Hf2AlN MAX phase (spin-paired calculation) was studied in r2SCAN meta-GGA, where its calculated density equals 10.57 g/cm³, its E_coh per atom equals 6.45 eV per atom and its electronic density of states at the Fermi level N(EF) equals 0.319 per eV per atom.

a Ca16TiGe15O48(011) slab (P-1) was studied in r2SCAN meta-GGA, where its surface energy equals 1.4 J m-2.

Within r2SCAN+rVV10, a F interstitial in MgHg2Se3 (Imm2) (remark: may include the filling of a band) is found to have a F–host binding energy for a single guest atom of 2.72 eV.

Within r2SCAN+rVV10, a Mg2Ni3Si Laves phase(11-20) slab (spin-paired calculation) is found to have a surface energy of 2.2 J m-2.

Within r2SCAN meta-GGA, NbPd15Se32 (P1) is found to have an atomic volume of 21 Å^3/atom.

olivine Mg2GeO4 was studied in DD-r2SCANH with spin-orbit coupling, where its DD-r2SCANH minimum direct gap minus fundamental gap equals 0.00 eV.

Within r2SCAN meta-GGA, HoZrN2 (R-3m) is found to have an atomic volume of 13 Å^3/atom.

Mg6AuIn3 (P2_1/m) was studied in r2SCAN meta-GGA, where its calculated density equals 5.30 g/cm³, its energy relative to the most stable decomposition products equals 36 meV/atom, its E_coh per atom equals 2.31 eV per atom and its electronic density of states at the Fermi level N(EF) equals 0.35 per eV per atom.

Within r2SCAN+rVV10, a Sc5Bi4As(001) slab (I4/mmm) is found to have a surface energy of 0.6 J m-2.

Ga2SiS (I-42d) was studied in the study of doping limits (r2SCAN, against HSE06's band edges), where its n-type Fermi-level pinning position below the conduction band edge equals 0.57 eV, its p-type dopability limit above the valence band edge equals 0.46 eV and its min(n-type doping limit below CBM, p-type doping limit above VBM) equals 0.46 eV.

Within r2SCAN meta-GGA, a NdPt(102) slab (Pnma) is found to have a work function of 3.0 eV.

Within r2SCAN meta-GGA, Cs12KAu4 (Im-3) is found to have an atomic volume of 79 Å^3/atom.

AgCd2AlS4 (Pmn2_1) was studied in HSE06 hybrid DFT, where its heat of formation equals -0.8 eV per atom.

Ca2NiWO6 (P21/c) was studied in r2SCAN+U, where its atomic volume equals 11 Å^3/atom. Experimentally, it has a volume of 11.50 Å³/atom (diffraction).

Within r2SCAN meta-GGA, a Nb4Fe4Si7(110) slab (I4/mmm) is found to have a surface energy of 2.3 J m-2.

Within r2SCAN meta-GGA, a Mo4N3(201) slab (C2/m) is found to have a surface energy of 2.3 J m-2.

a Cs2NiO2(110) slab (I4/mmm) was studied in the study of adsorption in HSE06 (starting from r2SCAN's structures), where its HSE06 adsorption energy of H equals -0.48 eV.

Rb3InBi2 (Ibam) was studied in HSE06 with spin-orbit coupling, where its theoretical energy gap equals 0.1 eV.

An Au interstitial in SrSiN2 (P2_1/c) was studied in the study of a defect (r2SCAN, against HSE06's band edges, with one trapped carrier's self-interaction removed), where its E_f(defect) at EF = (EV + EC)/2 for the most favorable chemical potentials equals 4.84 eV and its interstitial incorporation energy of gold from its elemental phase, with the Fermi level at the centre of the band gap equals 4.47 eV.

a SrPt6B4(21-30) slab (P-3m1) was studied in r2SCAN meta-GGA, where its surface energy equals 1.2 J m-2.

a LaPd2Cu(211) slab (Pnma) was studied in r2SCAN meta-GGA, where its work function equals 3.4 eV.

Within r2SCAN meta-GGA, β-Li3PO4 (Pmn21) is found to have a bulk elastic modulus of 77 GPa.

Within r2SCAN meta-GGA, Ni5RhIn3Ge3 (Pmm2) (remark: the magnetic order is undecided) is found to have a site magnetic moment (max.) of 0.16 Bohr magnetons, a magnetisation μ0M of 0.04 T, an absolute DOS spin polarization at EF of 18 % and an energy gain of the FM state over the most stable alternative spin configuration of 0.0 meV per magnetic atom.

Within r2SCAN meta-GGA, a Ta5Ga3(301) slab (I4/mcm) is found to have a work function of 4.2 eV.